We ran PET-MAD-S 1.6 (machine-learned potential) on SiSn (Pmma) (+1.5% biaxial strain in the (001) plane) and found that its V/N is 27.5 Å3/atom. When Si-III ((001)-plane biaxial strain: -2%) is calculated with EDIP (force field), the lowest optical-branch frequency at the BZ center (negative for an imaginary mode) is 58.60 cm⁻¹. When Sc2ZrN2S2 (P-6m2) (on the lattice of In2ZrN2S2) is calculated with DFT (PBE), the calculated Eg (direct) is 0.712 eV. Experimentally, NiTe2 (P-3m1) has a volume of 22.94 Å³/atom (diffraction). We ran DFT-LDA on 1T-NiTe2 (P-3m1) and found that its V/N is 21.1 Å3/atom. When cubic Ni2CuAg (F-43m) (with the lattice vectors of Ni2CuSn) is calculated with r2SCAN meta-GGA, the calculated VBM–CBM gap is 0.00 eV. We ran DFT (PBE) on rhombohedral ordered Cs0.5Na0.5F (R-3m) ((0001)-plane biaxial strain: +1%) and found that its static εr is 13.0. Measurements on MnCoGa2 (Fm-3m) find a saturation moment per atom of 0.335 μB (5 K, magnetometry). We ran DFT (PBE) on cubic MnCoGa2 (Fm-3m) and found that its net spin moment is 0.92 Bohr magnetons per atom. We ran SevenNet-0 (machine-learned potential) on monoclinic Fe2CoPd2Ni3 (C2/m) and found that its incompressibility is 120 GPa. When Ti3Mo3Al2C4 (P3m1) is calculated with r2SCAN meta-GGA, the DOS near EF (about ±0.4 eV) is 0.409 states/eV per atom. We ran rVV10 on orthorhombic ordered Ta0.5Nb0.5O2 (Pmmm) (+1% [010] uniaxial strain, lateral dimensions fixed) and found that its DOS near EF (about ±0.4 eV) is 0.420 states/eV per atom. When rhombohedral Na2Sb2O3S3 (R3) is calculated with DFT (PBE), the DOS near EF (about ±0.2 eV) is 0.159 states/eV per atom. We ran DFT-LDA on a sheet of NbS2 and found that its DOS near EF (about ±0.2 eV) is 0.844 states/eV per atom and its average two-dimensional elastic modulus E2D is 93.50 N/m. We ran PET-OMat-S (machine-learned potential) on orthorhombic ZrTa3C4 (Pmmm) and found that its formation energy from the elements is -0.73 eV/atom. When Ta2Nb4C3 (P-3m1) (-0.75% uniaxial strain along [1-100]) is calculated with rev-vdW-DF2 (remark: doubtful), the DOS near EF (about ±0.2 eV) is 0.358 states/eV per atom. When cubic Sc3GaC (Pm-3m) (with the lattice vectors of Sc3SnC) is calculated with RPBE, the longitudinal acoustic velocity (polycrystalline average) is 6.967 km/s, the polycrystalline shear wave velocity is 4.493 km/s and the elastic Debye temperature θD is 548.7 K. We ran PBE0@PBE on thortveitite-type Mg2P2O7 ((001)-plane biaxial strain: +0.8%) and found that its calculated VBM–CBM gap is 8.15 eV.